Calculated properties

Experiment gives PbO2 (P42/mnm) a volume of 13.88 Å³/atom (diffraction). We ran TM on β-PbO2 and found that its volume per atom is 14 A^3/atom. When SrCaCu2Si2 (P4mm) (on the lattice of SrCaIr2Si2) is calculated with hybrid DFT (HSE06), the near-Fermi-level density of states (DOS, window half-width ≈ 0.2 eV) is 0.360 states/eV per atom. We ran hybrid DFT (HSE06) on Ir2Au (I4/mmm, No. 139) and found that its lowest zone-centre optic mode frequency (negative when imaginary) is 77.69 cm-1. We ran DFT (r2SCAN) on ordered Mg0.6Zn0.4Te (I-4m2, No. 119) (+2.25% uniaxial strain along [001]) and found that its mean ε_trans is -0.842 %.